formula  symmetry  system  method  remark  result  measured
cubic C1 Hf4 N3  Pm-3m  -  SevenNet-0 (machine-learned potential)  -  volume per atom 11.9 Å^3/atom  -
(100)-oriented monoclinic GaAlO3 surface  C2/m  11.8-Å-thick slab  LDA  doubtful: it includes the strain energy of another functional's geometry  surface energy 0.78 J/m2  -
LiBeAs  P4/nmm  (100) surface, 9.4 Å film  AM05  -  IP 4.17 eV  -
rocksalt NaBr  Fm-3m  -  GGA-PBE  -  Hill-averaged Poisson ratio 0.258; isotropic aggregate V_P 3.315 km/s; transverse sound velocity v_t of the polycrystalline aggregate 1.892 km/s; Debye temperature from elastic constants 207.4 K  Poisson's ratio 0.26 (cubic, polycrystal, 293 K), longitudinal speed of sound 3.33 km/s (NaCl structure, polycrystal, derived from elastic constants and density, VRH average), transverse speed of sound 1.885 km/s (298 K), Debye temperature 224 K (NaCl structure, from elastic constants, near 0 K)
B19 MoIr  Pmma  (100) surface, 11.1 Å film  GGA-PBE  -  mean nearest-neighbour distance 2.666 Å; slab thickness between the outermost nuclei 8.789 Å; shortest nearest-neighbor distance 2.642 Å  -
ordered Sn0.5Ge0.5Se2  -  2D sheet  HSE  -  computed band gap 0.86 eV  -
orthorhombic Au1 Cu5 Sn2  Amm2  neutral V_Au center, 32-site supercell  GGA-PBE  -  DOS within ~0.4 eV of E_F 0.304 states/eV per atom  -
trigonal Hf1 N3 Ti1 Zr1  P3m1  neutral N_i center, +1.5% biaxial strain in the (0001) plane, 24-atom supercell  GGA-PBEsol  -  largest displacement magnitude among host-lattice atoms 0.655 Å  -